[PBEsol] WRh2Cu, slab model of the (100) surface, ~8 Å thick ({110} of the parent tetragonal lattice), outermost Cu replaced by Ag: near-Fermi-level density of states (DOS, window half-width ≈ 0.2 eV) = 1.008 states/eV per atom
[r2SCAN] MnNi14Sn (P4/mmm), neutral nickel vacancy defect (VNi) (site 2 of 5), supercell of 32 atoms: near-Fermi-level density of states (DOS, window half-width ≈ 0.4 eV) = 0.951 states/eV per atom, spin polarization P close to the Fermi level = -61.87 %, total magnetization of the cell = 24.15 Bohr magnetons, highest spin magnetic moment among all atomic sites = 3.760 Bohr magnetons
[mBJ] InSc3O6 (Cm): computed band gap = 5.0 eV
[HSE06] SnMoO4 (I41md) (remark: not the ground state; doubtful: it includes the strain energy of another functional's geometry): ΔEf = -1.7 eV/atom
[GAM] AgNbSe3 (Cmcm), (100) surface, 5.2 Å slab (remark: doubtful: it includes the strain energy of another functional's geometry): surface energy γ = 0.6 J/m^2
[r2SCAN] TbGa2 (P6/mmm): net magnetic moment μ = 2.0 Bohr magnetons per atom
[HSE06] ordered Sn0.0625Ge0.6875Si0.25 (P1), neutral germanium vacancy defect (VGe) (site 11 of 11), 32-atom supercell, elemental reference states (remark: doubtful: it includes the strain energy of another functional's geometry): defect formation energy = 3.3 eV
[WC] La3RhSe2, slab model of the (001) surface, ~9 Å thick, indexed on the ordered crystal's axes: near-Fermi-level density of states (DOS, window half-width ≈ 0.2 eV) = 0.805 states/eV per atom
[PBEsol] Ca4PdIn (C2/c), (001) surface, 8.4 Å slab: near-Fermi-level density of states (DOS, window half-width ≈ 0.2 eV) = 0.696 states/eV per atom
[BEEF-vdW] CaMg3Zn (P21/m), (010) surface, 8.5 Å film (remark: doubtful): near-Fermi-level density of states (DOS, window half-width ≈ 0.2 eV) = 0.509 states/eV per atom
[r2SCAN] InGeO3 (P-31m), tin-for-germanium substitution (SnGe), 1 in every 6 substituted: substitution energy E_sub = 0.6 eV
[PET-OMat-S+D3(BJ) (machine-learned potential)] Cs2MoOBr5 (I4mm): lowest zone-centre optic mode frequency (negative when imaginary) = 19.30 cm-1
[optB86b-vdW] TaVFe2P2 (Pmn2_1) (remark: doubtful: it includes the strain energy of another functional's geometry): alloy formation enthalpy from the Pnma parent compounds VFeP and TaFeP = 7.222 meV per atom
[r2SCAN+D3(BJ)] TeSe2 (C2/m), ultrathin sheet, thickness 1 layer: conduction band minimum below the vacuum level = 3.8 eV
[HSE06] Pt5Ni (Cmmm), (010) surface, 11.6 Å slab (remark: doubtful: it includes the strain energy of another functional's geometry): surface energy γ = 1.7 J/m^2
[MS-PBEl] Ti2C (P-62m): ΔEf = -0.4 eV/atom
[r2SCAN] Ga6N3PAs2 (P31m): ΔEf = -0.2 eV/atom
[r2SCAN] Cd6SSe4Te (C2): mh* (harmonic average over directions) = 0.271 mₑ
[PET-OMAD-S (machine-learned potential)] Ag2PdSn (P-6m2): lowest zone-centre optic mode frequency (negative when imaginary) = 40.06 cm-1
[PET-MAD-S 1.6 (machine-learned potential)] GeSi12C (R3m), phosphorus-for-germanium substitution (PGe), 1 in every 4 substituted: substitution energy E_sub = -0.2 eV
[MS1] BaMg2AuZn (I4mm), (100) surface, 9.0 Å slab (remark: doubtful: it includes the strain energy of another functional's geometry): surface energy γ = 0.7 J/m^2
[TASK] Ni2SiO4 spinel: highest spin magnetic moment among all atomic sites = 1.679 Bohr magnetons; vs lab value: Ni2SiO4 (Pnma): ordered moment 2.08 μB (for Ni, the larger of two sites' moments, at 2 K, by neutron diffraction, on a powder)
[vdW-DF2] CaIrP (I4_1md), (100) surface, 8.3 Å slab (remark: doubtful: it includes the strain energy of another functional's geometry): surface energy γ = 1.0 J/m^2
[HSE06] BPSe4 (I-4), (100) surface, 5.6 Å slab: computed band gap = 2.2 eV